Simulation summary

[DFT-PBEsol] (110) PdCrO₄ surface (I4₁md, #109), 8.9-Å-thick slab: magnetic moment = 0.2 μ_B/atom
[hybrid DFT (HSE06)] TaPtS₂Se₂, Cl-on-Se substitution (next to 2 Pt and 1 Ta) in a sheet, 12.5% Cl doping: density of electronic states g(E) within roughly 0.4 eV on either side of the Fermi level = 0.131 states/eV per atom
[DFT-PBEsol] stannic sulfide (SnS₂) (I4₁/amd, #141), Ge-on-S substitution, 1 out of 16 (remark: doubtful): substitutional energy = 2.4 eV
[hybrid DFT (HSE06)] (100) ScMnSi surface (P4/nmm, #129), 5.6-Å-thick slab (remark: doubtful: it includes the strain energy of another functional's geometry): surface energy per unit area = 1.8 J/m²
[r²SCAN+rVV10] ScSbSe3 (R3m) (remark: doubtful): CBM effective mass = 0.66 m0
[hybrid DFT (HSE06)] 2H-ScCuO2 (P63/mmc), Pb substituting for Cu, 1 in 8: computed largest spacing between adjacent energy levels near the Fermi level = 1.729 eV, computed HOMO-LUMO energy gap ΔEHL = 0.000 eV; vs measured: undoped ScCuO2 (3-layer polytype, R-3m): optical gap = 3.88 eV (powder, UV-vis absorption spectra)
[hybrid DFT (HSE06)] Pb₃Sn₂SeTe₄ (I4/mmm, #139) (remark: doubtful: it includes the strain energy of another functional's geometry): formation energy per atom = -0.4 eV atom⁻¹
[r²SCAN+D3(BJ)-ATM] AgPdZnSi₂ (C2, #5): volume = 17 A^3/atom
[mBEEF] Mg₁₅Bi (P6̄m2, #187), neutral Mg monovacancy (site 4 of 5), in the bismuth-rich limit, using a cell of 32 atoms (remark: doubtful: it includes the strain energy of another functional's geometry): defect formation enthalpy ΔHf = 0.6 eV
[hybrid DFT (HSE06)] Rh₁₂Bi₆Te₁₇Se (P1, #1): computed HOMO-LUMO energy gap ΔEHL = 0.106 eV
[HISS] ordered Hf₀.₅Zr₀.₅SSe (Pm, #6), two-dimensional crystal, 1 layer thick (remark: doubtful): CBM effective mass = 0.44 m0
[DFT (r2SCAN)] (112̄0) CoAuSn₄ surface (R3̄m, #166), 13.4-Å-thick slab: surface energy per unit area = 0.6 J/m²